Simulation summary

1. SrCa2CuF8 (P-1), T/K = 300: r²SCAN lattice thermal conductivity along the a axis 1.6 W/mK, b-axis lattice thermal conductivity 1.8 W/mK, κ_ph ∥ c 1.8 W/mK
2. Cu3(PO4)2 (P-1), T/K = 600: r²SCAN lattice thermal conductivity along the a axis 3.3 W/mK, b-axis lattice thermal conductivity 1.8 W/mK, κ_ph ∥ c 3.2 W/mK
3. ordered Mg0.5Hg0.5Te (Pmn21), T/K = 300: r2SCAN+rVV10 lattice thermal conductivity 0.84 W/mK, phonon thermal conductivity of the isotopically pure crystal 0.85 W/mK, κ_lat (grain size 100 nm) 0.57 W/mK, lattice thermal diffusivity (D_lat) 0.72 mm²/s, constant-volume heat capacity 1.17 MJ/(m³ K), heat-capacity-weighted anharmonic linewidth (% of frequency) 5.2
4. RbAuO (I4/mmm), T/K = 300: r²SCAN lattice thermal conductivity 1.6 W/mK, phonon thermal conductivity of the isotopically pure crystal 1.6 W/mK, κ_lat (grain size 100 nm) 1.2 W/mK, lattice thermal diffusivity (D_lat) 1.1 mm²/s, constant-volume heat capacity 1.53 MJ/(m³ K), heat-capacity-weighted anharmonic linewidth (% of frequency) 2.7
5. Mg2Pt3O8 (C2/m), T/K = 600: r²SCAN lattice thermal conductivity 13 W/mK, phonon thermal conductivity of the isotopically pure crystal 13 W/mK, κ_lat (grain size 100 nm) 7.6 W/mK, lattice thermal diffusivity (D_lat) 3.9 mm²/s, constant-volume heat capacity 3.26 MJ/(m³ K), heat-capacity-weighted anharmonic linewidth (% of frequency) 2.3
6. Sr2HfSnO6 (P21/c), T/K = 600: r²SCAN lattice thermal conductivity 2.6 W/mK, phonon thermal conductivity of the isotopically pure crystal 2.6 W/mK, κ_lat (grain size 100 nm) 2.2 W/mK, lattice thermal diffusivity (D_lat) 0.89 mm²/s, constant-volume heat capacity 2.90 MJ/(m³ K), heat-capacity-weighted anharmonic linewidth (% of frequency) 5.5
7. In2CrTeO8 (Cmmm), T/K = 300: r²SCAN lattice thermal conductivity along the a axis 22 W/mK, b-axis lattice thermal conductivity 12 W/mK, κ_ph ∥ c 22 W/mK
8. Sr4PdO6 (R-3c), T/K = 300: r²SCAN lattice thermal conductivity along the a axis 3.4 W/mK, b-axis lattice thermal conductivity 3.4 W/mK, κ_ph ∥ c 4.5 W/mK
9. Y3WO6(BO3) (P63), T/K = 300: r²SCAN lattice thermal conductivity along the a axis 2.1 W/mK, b-axis lattice thermal conductivity 2.1 W/mK, κ_ph ∥ c 3.2 W/mK
10. HoBi2O4Br (P4/mmm), T/K = 300: r²SCAN lattice thermal conductivity along the a axis 9.5 W/mK, b-axis lattice thermal conductivity 9.5 W/mK, κ_ph ∥ c 1.4 W/mK
11. Zn3BeTe4 (I-42m), T/K = 300: r2SCAN+rVV10 lattice thermal conductivity 16 W/mK, phonon thermal conductivity of the isotopically pure crystal 17 W/mK, κ_lat (grain size 100 nm) 5.4 W/mK, lattice thermal diffusivity (D_lat) 11 mm²/s, constant-volume heat capacity 1.45 MJ/(m³ K), heat-capacity-weighted anharmonic linewidth (% of frequency) 0.71
12. CaAgSb (Pnma), T/K = 300: r²SCAN lattice thermal conductivity 0.60 W/mK, phonon thermal conductivity of the isotopically pure crystal 0.61 W/mK, κ_lat (grain size 100 nm) 0.51 W/mK, lattice thermal diffusivity (D_lat) 0.37 mm²/s, constant-volume heat capacity 1.61 MJ/(m³ K), heat-capacity-weighted anharmonic linewidth (% of frequency) 6.0; vs expt.: thermal conductivity = 0.59 W/(m K) (polycrystal, 98% dense, 300 K, less the electrons' part, laser flash with Dulong-Petit heat capacity)